Q: What does DFT-r2SCAN give for a sulfur-for-phosphorus substitution in lanthanum nickel phosphide (LaNi2P2) in I4/mmm (10% S)?
A: The lattice constant a is 3.898 Å, the lattice constant c is 10.55 Å, the mean distance from the doped site to its 5 nearest neighbours is 2.487 Å and the change in volume per atom is 3.857 %.

Task: estimate the PET-OMat-S (machine-learned potential) result for yttrium boride (YB4) in P4/mbm.
Answer: volume 10.1 Å³ per atom
When it is measured, the volume is 10.16 Å³/atom (diffraction).

Q: What does DFT-PBE give for a lanthanum-for-cadmium substitution in cadmium zinc oxide (CdZn2O3) in P3m1 (1 in 4)?
A: The computed widest gap near the Fermi level is 0.396 eV and the computed gap between filled and empty levels is 0.000 eV.

Task: estimate the DFT-HSE06 result for the In6PN5(10-10) surface in P31m (10.9 Å film).
Answer: electron affinity 4.26 eV

Q: What does DFT-PBEsol give for a (10-10)-oriented surface of scandium gold germanide (ScAuGe) in P6_3mc (7.5 Å film)?
A: The work function is 4.80 eV.

Q: What does MACE-MPA-0 (machine-learned potential) give for tin lead sulfide (SnPb3S4) in Pm-3m?
A: The volume is 26.7 Å³ per atom.

Task: estimate the WC result for the Li4PH(001) surface in I4_1/a (15.1 Å film).
Answer: electron affinity 2.08 eV

Task: estimate the PBE+D3(BJ) result for molybdenum rhenium sulfide (MoReS4) in Cm.
Answer: formation energy -0.72 eV per atom

Task: estimate the PW91 result for Li2TaSbO6 in R-3.
Answer: computed band gap 2.91 eV

Q: What does HSEsol give for the SnSi2Ge3(010) surface in Imm2 (12.1 Å film, hydrogen-capped)?
A: The computed band gap is 1.14 eV.

Q: What does DFT-PBE give for a neutral vacant scandium site in ordered Sc0.5Al0.5YN2 in P-42m (32-atom cell)?
A: The net spin moment of the cell is 2.958 μB and the largest spin moment on one atom is 0.576 μB.

Q: What does DFT (LDA) give for ordered AlP0.4As0.4Sb0.2 in Imm2?
A: The volume is 22.5 Å³ per atom.

Q: What does DFT-r2SCAN give for CsRbAgInCl6 in F-43m (remark: doubtful: it includes the strain energy of another functional's geometry)?
A: The energy of mixing from Cs2AgInCl6 and Rb2AgInCl6 in the Fm-3m structure is 0.610 meV/atom.

Q: What does DFT-PBEsol give for CoPd intermetallic in Pmmn?
A: The computed band gap is 0.00 eV.
Experiment gives Pd0.5Co0.5 (alloy) a band gap of 0 eV (metallic, no gap).

Q: What does DFT-r2SCAN give for SnSi2 in Cm?
A: The lattice constant a is 13.66 Å, the lattice constant b is 4.084 Å, the lattice constant c is 11.65 Å and the β of the conventional cell is 115.5 °.

Task: estimate the DFT-HSE06 result for the (001) surface of monoclinic NiP2 in C2/c (7.3 Å film).
Answer: work function 5.05 eV